{"compound": "cubic Al2 Cr1 Ir1", "space_group": "Fm-3m, cubic", "method": "r²SCAN", "volume [Å³ per atom]": 13.7}
{"compound": "rhombohedral Ca1 O3 Sn1", "space_group": "R-3, rhombohedral", "expt.": "volume = 13.29 Å³/atom (diffraction)", "method": "vdW-DF-C09", "volume [Å³ per atom]": 13.6}